Simulation summary

diamond-cubic germanium [Fd-3m, #227] / PW91 / DOS near EF (about ±0.2 eV) 0.027 states/eV per atom
ZrSeTe, nanosheet, uniaxial strain of +1% in the sheet plane, transverse to the shortest primitive vector / LDA / DOS near EF (about ±0.2 eV) 0.275 states/eV per atom / strain energy per atom 0.325 meV/atom / uniaxial membrane stress (negative in compression) 0.386 N/m
PbNbO3 [Pm-3m, #221] / PBEsol / DOS near EF (about ±0.2 eV) 0.379 states/eV per atom
ZrTiSi2 [Pmmm, #47], pressurized to 8 GPa / PBE (remark: doubtful: the k-mesh, or the interpolation on it, may be too coarse) / DOS near EF (about ±0.2 eV) 0.484 states/eV per atom / average vF 5.143 10⁵ m/s
L12 Ni3Fe [Pm-3m], -0.5% uniaxial strain along [001] / PBE / DOS near EF (about ±0.2 eV) 0.722 states/eV per atom / DOS spin polarization near EF -57.63 % / highest spin magnetic moment among all atomic sites 2.814 Bohr magnetons; vs experiment: unstrained Ni3Fe (Pm-3m): ordered moment 2.97 μB (for Fe, neutron diffraction)
ZrMoCN [P3m1, #156], uniaxial strain ε = +3% along [0001] / r²SCAN / DOS near EF (about ±0.2 eV) 0.724 states/eV per atom / average vF 3.101 10⁵ m/s / strain energy per atom 7.684 meV/atom / uniaxial tensile stress (negative in compression) 7.438 GPa
Ca2FeVO6 [P4/mmm, #123] / PBE / DOS near EF (about ±0.2 eV) 0.275 states/eV per atom / DOS spin polarization near EF -36.51 % / highest spin magnetic moment among all atomic sites 2.639 Bohr magnetons
Li2CuAlAs2 [R3m], at 10 GPa / vdW-DF-cx / DOS near EF (about ±0.2 eV) 0.060 states/eV per atom
AgAl4 [P-6m2], +2% biaxial strain in the (11-20) plane / PBE / DOS near EF (about ±0.2 eV) 0.362 states/eV per atom
PdPtF6 [R-3, #148] / revPBE / DOS near EF (about ±0.2 eV) 1.179 states/eV per atom
K3Sr [Pm-3m] / SCAN / DOS near EF (about ±0.2 eV) 1.001 states/eV per atom / average vF 5.680 10⁵ m/s
GaVSe4 [Cmmm, #65] / r²SCAN / DOS near EF (about ±0.2 eV) 0.561 states/eV per atom / DOS spin polarization near EF 50.13 % / highest spin magnetic moment among all atomic sites 1.288 Bohr magnetons
hcp ruthenium, (0001) plane strained biaxially by +2%, remaining dimensions unchanged / r²SCAN / DOS near EF (about ±0.2 eV) 0.816 states/eV per atom / average vF 6.472 10⁵ m/s
Sc2AlAs3 [P-6m2, #187] / r²SCAN / DOS near EF (about ±0.2 eV) 0.162 states/eV per atom
V2W3N5 [P-6m2, #187], uniaxial strain ε = +2.4% along [0001] / vdW-DF-cx / DOS near EF (about ±0.2 eV) 0.362 states/eV per atom
Au5Ga [R32], +2% biaxial strain in the (11-20) plane / PW91 / DOS near EF (about ±0.2 eV) 0.328 states/eV per atom
AlCu [R-3m, #166] / LDA / DOS near EF (about ±0.2 eV) 0.331 states/eV per atom
SnGe7 [Cm, #8], pressurized to 0.5 GPa / PBE+rVV10L / DOS near EF (about ±0.2 eV) 0.043 states/eV per atom
CuMg4As3 [P-6m2], at 4 GPa / r²SCAN / DOS near EF (about ±0.2 eV) 0.203 states/eV per atom
WVS2Se2 [P3m1, #156], pressurized to 1.5 GPa / PBE+D3(BJ) / DOS near EF (about ±0.2 eV) 0.262 states/eV per atom / DOS spin polarization near EF -41.04 % / highest spin magnetic moment among all atomic sites 0.710 Bohr magnetons
Ta2NbWC4 [P-6m2], -3% biaxial strain in the (0001) plane, other dimensions held / SCAN / DOS near EF (about ±0.2 eV) 0.573 states/eV per atom
δ′-niobium nitride [P6_3/mmc, #194] / PBEsol / DOS near EF (about ±0.2 eV) 0.206 states/eV per atom / average vF 4.713 10⁵ m/s
fcc copper / PBE / DOS near EF (about ±0.2 eV) 0.307 states/eV per atom / average vF 10.77 10⁵ m/s
Ti2InS3 [P-3m1, #164] / r²SCAN / DOS near EF (about ±0.2 eV) 0.544 states/eV per atom
FeCoNi2 [Pmmm, #47] / revPBE / DOS near EF (about ±0.2 eV) 0.805 states/eV per atom / average vF 3.092 10⁵ m/s / DOS spin polarization near EF -61.97 % / highest spin magnetic moment among all atomic sites 2.675 Bohr magnetons
Pb2TiRuO6 [Pmm2, #25] / vdW-DF-cx (remark: doubtful: the k-mesh, or the interpolation on it, may be too coarse) / DOS near EF (about ±0.2 eV) 0.390 states/eV per atom / DOS spin polarization near EF 18.84 %
Ga4N3As [P3m1] / r2SCAN+rVV10 / DOS near EF (about ±0.2 eV) 0.097 states/eV per atom
SrSn2Sb2 [P-3m1, #164] / WC / DOS near EF (about ±0.2 eV) 0.539 states/eV per atom
NaTi3Se6 [P-3m1, #164] / r2SCAN+rVV10 / DOS near EF (about ±0.2 eV) 0.417 states/eV per atom
Co3Pd3In2Sn2 [Pmm2, #25], at the lattice parameters of Co3Pd3In2Bi2 / PBEsol / DOS near EF (about ±0.2 eV) 0.938 states/eV per atom / DOS spin polarization near EF -40.97 % / highest spin magnetic moment among all atomic sites 1.345 Bohr magnetons
Ni4CdGe [P-6m2, #187] / WC / DOS near EF (about ±0.2 eV) 0.681 states/eV per atom
SnCd4STe4 [R3m], on the lattice of SnGe4STe4 / rev-vdW-DF2 / DOS near EF (about ±0.2 eV) 0.234 states/eV per atom